Computed values

| formula | symmetry | system | theory | result | observed |
|---|---|---|---|---|---|
| Al2GaInO6 | R3 | - | GGA-PBEsol | lattice parameter along the a axis 5.035 angstrom; c-axis lattice parameter 13.42 angstrom; density 5.654 g/cm3; average nearest-neighbour interatomic distance 1.922 angstrom | - |
| HfTiSi4 | Amm2 | - | GGA-PBEsol | lattice parameter along the a axis 3.597 angstrom; length of lattice vector b 3.583 angstrom; c-axis lattice parameter 13.90 angstrom; density 6.281 g/cm3; average nearest-neighbour interatomic distance 2.520 angstrom; minimum first-shell coordination distance d_min of Hf 2.653 angstrom | - |
| AlIn4Y3N8 | C222 | [100] axis strained uniaxially by +3% | GGA-PBEsol | lattice parameter along the a axis 6.838 angstrom; length of lattice vector b 9.107 angstrom; c-axis lattice parameter 6.659 angstrom; density 6.927 g/cm3; average nearest-neighbour interatomic distance 2.227 angstrom; minimum first-shell coordination distance d_min of Al 2.066 angstrom | - |
| CsYZn8 | C2/m | - | GGA-PBE | lattice parameter along the a axis 12.75 angstrom; length of lattice vector b 4.397 angstrom; c-axis lattice parameter 9.367 angstrom; density 4.893 g/cm3; average nearest-neighbour interatomic distance 2.763 angstrom; lattice parameter β (conventional cell) 105.6 deg | - |
| Hf2SrBaO6 | P4/mmm | -1.5% (001) biaxial strain | r²SCAN | lattice parameter along the a axis 4.072 angstrom; c-axis lattice parameter 8.330 angstrom; density 8.149 g/cm3; average nearest-neighbour interatomic distance 2.214 angstrom; minimum first-shell coordination distance d_min of O 2.036 angstrom; maximum distance from O to its first-shell neighbors 2.112 angstrom | - |
| orthorhombic tridymite (silicon dioxide) | C2221 | - | GGA-PBE | lattice parameter along the a axis 5.028 angstrom; length of lattice vector b 8.907 angstrom; c-axis lattice parameter 8.402 angstrom; density 2.121 g/cm3; average nearest-neighbour interatomic distance 1.631 angstrom; minimum first-shell coordination distance d_min of Si 1.625 angstrom | a = 5.034, b = 8.755, c = 8.212 Å (diffraction, on the paper's own axes), density = 2.26 g/cm³ (α-tridymite, natural mineral) |
| Zn2HfBa | P4/mmm | [110] axis strained uniaxially by -1% | GGA-PBEsol | lattice parameter along the a axis 3.397 angstrom; c-axis lattice parameter 7.782 angstrom; density 8.259 g/cm3; average nearest-neighbour interatomic distance 2.950 angstrom; minimum first-shell coordination distance d_min of Hf 2.801 angstrom; maximum distance from Hf to its first-shell neighbors 2.815 angstrom | - |
| CuCo3 | P-6m2 | - | GGA-PBEsol | lattice parameter along the a axis 2.461 angstrom; c-axis lattice parameter 8.079 angstrom; density 9.419 g/cm3; average nearest-neighbour interatomic distance 2.425 angstrom | - |
| Hf3ZrSi4 | Pmm2 | 3 GPa | GGA-PBE | lattice parameter along the a axis 3.876 angstrom; length of lattice vector b 7.619 angstrom; c-axis lattice parameter 4.696 angstrom; density 8.850 g/cm3; average nearest-neighbour interatomic distance 2.716 angstrom; minimum first-shell coordination distance d_min of Si 2.712 angstrom | - |
| SiGe | P-6m2 | - | r²SCAN | lattice parameter along the a axis 3.906 angstrom; c-axis lattice parameter 6.452 angstrom; density 3.924 g/cm3; average nearest-neighbour interatomic distance 2.380 angstrom; minimum first-shell coordination distance d_min of Si 2.365 angstrom; maximum distance from Si to its first-shell neighbors 2.396 angstrom | - |
| Al2CoMn | P4/mmm | -1.2% (110) biaxial strain | GGA-PBEsol | lattice parameter along the a axis 4.074 angstrom; c-axis lattice parameter 2.801 angstrom; density 5.996 g/cm3; average nearest-neighbour interatomic distance 2.472 angstrom; minimum first-shell coordination distance d_min of Al 2.472 angstrom; maximum distance from Al to its first-shell neighbors 2.472 angstrom | - |
| MnMgGe | P4/nmm | [001] axis strained uniaxially by -1.5% | GGA-PBE | lattice parameter along the a axis 3.897 angstrom; c-axis lattice parameter 6.414 angstrom; density 5.179 g/cm3; average nearest-neighbour interatomic distance 2.574 angstrom; minimum first-shell coordination distance d_min of Mn 2.483 angstrom; maximum distance from Mn to its first-shell neighbors 2.877 angstrom | unstrained MnMgGe (P4/nmm): a = 3.963, c = 6.55 Å (diffraction) |
| Ga2AlN3 | P3m1 | +1% biaxial strain in the (0001) plane | GGA-PBE | lattice parameter along the a axis 3.221 angstrom; c-axis lattice parameter 15.45 angstrom; density 4.989 g/cm3; average nearest-neighbour interatomic distance 1.945 angstrom; minimum first-shell coordination distance d_min of Ga 1.965 angstrom; maximum distance from Ga to its first-shell neighbors 1.988 angstrom | - |
| Ni2Na4Rb2O5 | P42/mnm | - | PBE+U | lattice parameter along the a axis 6.468 angstrom; c-axis lattice parameter 10.38 angstrom | - |
| Y4AsPSe3 | P-6m2 | - | r²SCAN | lattice parameter along the a axis 8.567 angstrom; c-axis lattice parameter 3.901 angstrom; density 4.678 g/cm3; average nearest-neighbour interatomic distance 2.820 angstrom | - |
| Mg3Ge | P63/m | - | GGA-PBEsol | lattice parameter along the a axis 6.402 angstrom; c-axis lattice parameter 4.590 angstrom; density 2.967 g/cm3; average nearest-neighbour interatomic distance 2.787 angstrom | - |
| InScN2 | P4/mmm | 1.5 GPa | GGA-PBE | lattice parameter along the a axis 3.246 angstrom; c-axis lattice parameter 4.645 angstrom; density 6.370 g/cm3; average nearest-neighbour interatomic distance 2.296 angstrom; minimum first-shell coordination distance d_min of In 2.296 angstrom; maximum distance from In to its first-shell neighbors 2.322 angstrom | - |
| demicheleite-(Br) (BiSBr) | Pnma | +2.4% uniaxial strain along [010] | r²SCAN+D3(BJ) | lattice parameter along the a axis 8.219 angstrom; length of lattice vector b 4.157 angstrom; c-axis lattice parameter 9.703 angstrom; density 6.431 g/cm3; average nearest-neighbour interatomic distance 2.743 angstrom; minimum first-shell coordination distance d_min of S 2.598 angstrom | BiSBr (Pnma): a = 8.02, b = 4.01, c = 9.7 Å (diffraction, on the paper's own axes); unstrained BiSBr (Pnma): density = 6.83 g/cm³ (298 K, X-ray) |
| Zn3CdMg2O6 | P3m1 | +2% (0001) biaxial strain | GGA-PBE | lattice parameter along the a axis 3.407 angstrom; c-axis lattice parameter 15.85 angstrom; density 4.721 g/cm3; average nearest-neighbour interatomic distance 2.019 angstrom; minimum first-shell coordination distance d_min of Cd 2.166 angstrom; maximum distance from Cd to its first-shell neighbors 2.277 angstrom | - |
| Sn2Cd3Pt3 | Pm | [001] axis strained uniaxially by +3% | GGA-PBEsol | lattice parameter along the a axis 5.707 angstrom; length of lattice vector b 4.224 angstrom; density 12.42 g/cm3; average nearest-neighbour interatomic distance 2.707 angstrom; minimum first-shell coordination distance d_min of Sn 2.632 angstrom; average lateral strain -0.938 % | - |
| Ni2PdSi6 | I4/mmm | 4.5 GPa | GGA-PBEsol | lattice parameter along the a axis 3.794 angstrom; c-axis lattice parameter 16.98 angstrom; density 5.330 g/cm3; average nearest-neighbour interatomic distance 2.338 angstrom | - |
| titania-II | Pbcn | 6 GPa | r²SCAN | lattice parameter along the a axis 4.512 angstrom; length of lattice vector b 5.458 angstrom; c-axis lattice parameter 4.858 angstrom; density 4.434 g/cm3; average nearest-neighbour interatomic distance 1.860 angstrom | TiO2 (Pbcn): a = 4.531, b = 5.501, c = 4.906 Å (powder, on the paper's own axes); TiO2 (srilankite, Pbcn) at ambient pressure: density = 4.39 g/cm³ |
| PtAgMg2 | Fm-3m | 8 GPa | GGA-PBEsol | lattice parameter along the a axis 6.257 angstrom; density 9.531 g/cm3; average nearest-neighbour interatomic distance 2.709 angstrom; mean distance d_avg of the 8 nearest atoms from the Pt site 2.709 angstrom | - |
| Co4NbTa | P-6m2 | -2.4% (0001) biaxial strain | GGA-PBEsol | lattice parameter along the a axis 4.595 angstrom; c-axis lattice parameter 7.779 angstrom; density 11.90 g/cm3; average nearest-neighbour interatomic distance 2.437 angstrom; minimum first-shell coordination distance d_min of Ta 2.701 angstrom; maximum distance from Ta to its first-shell neighbors 2.853 angstrom | - |
| SrHgPBr | Pmm2 | - | GGA-PBE | lattice parameter along the a axis 4.540 angstrom; length of lattice vector b 6.103 angstrom; c-axis lattice parameter 4.609 angstrom; density 5.190 g/cm3; average nearest-neighbour interatomic distance 2.801 angstrom | - |
| spinel magnesium gallium oxide | - | - | GGA-PBE | lattice parameter along the a axis 8.457 angstrom; density 5.002 g/cm3; average nearest-neighbour interatomic distance 2.001 angstrom; minimum first-shell coordination distance d_min of Ga 2.026 angstrom; maximum distance from Ga to its first-shell neighbors 2.026 angstrom | a = 8.281 Å (spinel, single crystal, mainly inverse cation distribution), density = 5.298 g/cm³ (spinel, X-ray density) |
| GaScN2 | P3m1 | +2% (11-20) biaxial strain | GGA-PBE | lattice parameter along the a axis 3.429 angstrom; c-axis lattice parameter 5.419 angstrom; density 4.373 g/cm3; average nearest-neighbour interatomic distance 2.020 angstrom; minimum first-shell coordination distance d_min of N 1.986 angstrom; maximum distance from N to its first-shell neighbors 2.175 angstrom | - |
| Ru3IrO8 | C2/m | +1.5% biaxial strain in the (001) plane | r²SCAN | lattice parameter along the a axis 9.106 angstrom; length of lattice vector b 6.361 angstrom; c-axis lattice parameter 4.386 angstrom; density 8.149 g/cm3; average nearest-neighbour interatomic distance 1.945 angstrom; minimum first-shell coordination distance d_min of Ru 1.938 angstrom | - |
| AlGa2InSb4 | Pmm2 | [100] axis strained uniaxially by -1% | r²SCAN | lattice parameter along the a axis 4.372 angstrom; length of lattice vector b 4.421 angstrom; c-axis lattice parameter 12.56 angstrom; density 5.256 g/cm3; average nearest-neighbour interatomic distance 2.683 angstrom; minimum first-shell coordination distance d_min of In 2.798 angstrom | - |
| Ni3CoHf2Si4 | C222 | -1.5% (001) biaxial strain | GGA-PBE | lattice parameter along the a axis 5.214 angstrom; length of lattice vector b 9.550 angstrom; c-axis lattice parameter 5.369 angstrom; density 8.750 g/cm3; average nearest-neighbour interatomic distance 2.363 angstrom; minimum first-shell coordination distance d_min of Ni 2.246 angstrom | - |
| ZnMgO2 | C2/m | - | GGA-PBEsol | lattice parameter along the a axis 9.952 angstrom; length of lattice vector b 3.001 angstrom; c-axis lattice parameter 8.473 angstrom; density 5.297 g/cm3; average nearest-neighbour interatomic distance 2.106 angstrom; lattice parameter β (conventional cell) 115.3 deg | - |
| InGaAsSb | R3m | +1% uniaxial strain along [0001] | GGA-PBEsol | lattice parameter along the a axis 4.297 angstrom; c-axis lattice parameter 21.56 angstrom; density 5.509 g/cm3; average nearest-neighbour interatomic distance 2.615 angstrom; minimum first-shell coordination distance d_min of In 2.640 angstrom; maximum distance from In to its first-shell neighbors 2.746 angstrom | - |